{"compound": "V3AlC2", "space_group": "#194", "method": "DFT-PBEsol", "bulk modulus [GPa]": 212}
{"compound": "TiO2", "space_group": "#227", "method": "DFT-PBEsol", "mean electronic relative permittivity": 3.207, "long-wavelength refractive index (mean over directions)": 1.791, "birefringence (extraordinary less ordinary index)": 0.000, "lab value": "TiO2 (phase not stated): refractive index = 2.9 (at 488 nm, 298 K); TiO2 (rutile, P42/mnm): electronic permittivity = 7.37 (weighted mean over directions), size of the birefringence = 0.287 (visible)"}
{"compound": "TaIrGe", "space_group": "F-43m", "method": "MS2", "calculated band gap [eV]": 0.93, "lab value": "band gap = 1.64 eV (cubic half-Heusler (LiAlSi-type), ceramic, 300 K, UV-vis diffuse reflectance)"}
{"compound": "Li2YScSe4", "space_group": "#10", "method": "BLYP", "volume [Å³/atom]": 23.3}
{"compound": "In6BiSb2Te2Se", "space_group": "#12", "method": "DFT (LDA)", "remark": "doubtful: it includes the strain energy of another functional's geometry", "energy of mixing from In6Sb3Te2Se and In6Bi3Te2Se in the C2/m structure [meV/atom]": -0.452}
{"compound": "Ti6HfAl", "space_group": "P-6m2", "method": "DFT (r2SCAN)", "volume [Å³/atom]": 17.7}
{"compound": "VGa", "space_group": "#63", "method": "HSE12", "density of states within about 0.2 eV of the Fermi level [states/eV per atom]": 0.203, "mean Fermi velocity [10⁵ m/s]": 4.981}
{"compound": "MgPb2HgTe4", "space_group": "Pm", "method": "TASK", "mean electron mass [m_e]": 0.21}
{"compound": "Mg3Cd2ZnS6", "space_group": "#156", "method": "PET-OMat-S+D3(BJ) (machine-learned potential)", "shear modulus (Hill average) [GPa]": 18.12, "Young's modulus (Hill average) [GPa]": 49.46, "elastic constant C11 [GPa]": 85.16, "elastic constant C12 [GPa]": 50.96, "elastic constant C13 [GPa]": 44.96, "elastic constant C33 [GPa]": 96.21}
{"compound": "HfMoWC2", "space_group": "#160", "method": "DFT-PBEsol", "density of states within about 0.2 eV of the Fermi level [states/eV per atom]": 0.673, "shear modulus (Hill average) [GPa]": 115.3, "Young's modulus (Hill average) [GPa]": 299.1, "elastic constant C11 [GPa]": 379.1, "elastic constant C12 [GPa]": 97.75, "elastic constant C13 [GPa]": 224.0}
{"compound": "TaW2C2", "space_group": "#71", "method": "SevenNet-l3i5 (machine-learned potential)", "remark": "without LO-TO splitting", "top optical phonon [cm-1]": 598}
{"compound": "RbIrS2", "space_group": "#160", "method": "PET-OMAD-S (machine-learned potential)", "shear modulus (Hill average) [GPa]": 40.07, "Young's modulus (Hill average) [GPa]": 102.0, "elastic constant C11 [GPa]": 156.2, "elastic constant C12 [GPa]": 57.60, "elastic constant C13 [GPa]": 39.41, "elastic constant C33 [GPa]": 104.9}
{"compound": "Na2HfI6", "space_group": "#148", "method": "vdW-DF", "remark": "doubtful", "mean electron mass [m_e]": 1.82}
{"compound": "Ca2MgN2", "space_group": "#12", "system": "+1% (001) biaxial strain", "method": "hybrid DFT (HSE06)", "calculated band gap [eV]": 1.13}
{"compound": "V2PdAuS4", "space_group": "P-3m1", "method": "DFT (r2SCAN)", "density of states within about 0.2 eV of the Fermi level [states/eV per atom]": 0.409}
{"compound": "La2InCu", "space_group": "#225", "system": "fixed La2AgCu cell", "method": "DFT (r2SCAN)", "density of states within about 0.2 eV of the Fermi level [states/eV per atom]": 0.986, "mean Fermi velocity [10⁵ m/s]": 2.764}
{"compound": "Nb3N2", "space_group": "#167", "method": "DFT-PBEsol", "remark": "without LO-TO splitting", "top optical phonon [cm-1]": 605}
{"compound": "TiTaCSe2", "space_group": "#156", "method": "r2SCAN+D3(BJ)", "remark": "without LO-TO splitting", "top optical phonon [cm-1]": 573}
{"compound": "Zr3S4Se2", "space_group": "#156", "method": "rev-vdW-DF2", "remark": "doubtful: it includes the strain energy of another functional's geometry", "energy of formation [eV/atom]": -1.59}
{"compound": "Pb2LaS3", "space_group": "P-3m1", "method": "PET-OMat-S (machine-learned potential)", "lowest optical phonon at the zone centre (negative if imaginary) [cm⁻¹]": 31.26}
{"compound": "Pd3Zn", "space_group": "#221", "system": "-1.5% (001) biaxial strain", "method": "hybrid DFT (HSE06)", "lowest optical phonon at the zone centre (negative if imaginary) [cm⁻¹]": 123.7}
{"compound": "In3Al2P3As2", "space_group": "#44", "method": "optB86b-vdW", "volume [Å³/atom]": 24.8}
{"compound": "K3ScCl6", "space_group": "#148", "method": "HSE12", "remark": "doubtful", "hole mass (harmonic mean over directions) [m_e]": 7.757}
{"compound": "InBr", "space_group": "#63", "system": "fixed InI cell", "method": "TASK", "calculated band gap [eV]": 3.40, "lab value": "unstrained InBr (Cmcm): band gap = 2.13 eV (single crystal, 2 K, wavelength-modulated absorption)"}